Calculated properties

HSE06 predicts that K2Mg2AsP (Pmna) has a calculated direct band gap of 2.21 eV, a calculated fundamental gap including spin–orbit effects of 2.11 eV, a mass per unit volume of 2.48 g/cm³ and an energy above the convex hull of competing phases of 1 meV/atom. HSEsol predicts that YCuMg3S5 (Pnnm) has a calculated direct band gap of 2.47 eV, a mass per unit volume of 3.60 g/cm³ and an energy above the convex hull of competing phases of 41 meV/atom. HSE06 gives Na2Sr4(O2)5 (C2/c, #15) a calculated direct band gap of 4.70 eV and a calculated fundamental gap including spin–orbit effects of 4.69 eV. r²SCAN+U predicts that Li6La2Al6Ti2O19 (R-3) has a calculated direct band gap of 3.63 eV and a calculated fundamental gap including spin–orbit effects of 3.60 eV. HSE06 gives CdIBr (Pmmn, #59) a calculated direct band gap of 2.90 eV and a calculated fundamental gap including spin–orbit effects of 2.73 eV. r²SCAN+rVV10 gives Cs2PbSnBr2Cl4 (P21/m) a calculated direct band gap of 3.12 eV. HSE06 predicts that Bi2Ge3O9 (P6_3/m, #176) has a calculated direct band gap of 4.48 eV. HSE06 predicts that La5YSc4Al5SiO23N (C2, #5) has a calculated direct band gap of 3.70 eV, a calculated fundamental gap including spin–orbit effects of 3.67 eV, a mass per unit volume of 4.97 g/cm³ and an energy above the convex hull of competing phases of 26 meV/atom. HSE06 gives SrCuSF (P4/nmm, #129) a calculated direct band gap of 2.89 eV. In the lab, it shows a band gap of 3.1 eV. HSE06 gives Cu3Zn2SbO6 (C2/m) a calculated direct band gap of 1.96 eV, a calculated fundamental gap including spin–orbit effects of 1.94 eV, a mass per unit volume of 6.15 g/cm³ and an energy above the convex hull of competing phases of -16 meV/atom. HSE06 gives HfO2 (Pca21) a calculated direct band gap of 6.33 eV and a calculated fundamental gap including spin–orbit effects of 6.05 eV. Experiment gives HfO2 (amorphous) a band gap of 5.7 eV (electron energy loss spectroscopy). Experiment gives HfO2 (monoclinic, P21/c) a smallest direct gap of 5.61 eV (powder, 300 K, diffuse reflectance). HSE06 predicts that Rb2GdScO4 (P-31m, #162) has a calculated direct band gap of 5.03 eV and a calculated fundamental gap including spin–orbit effects of 5.00 eV.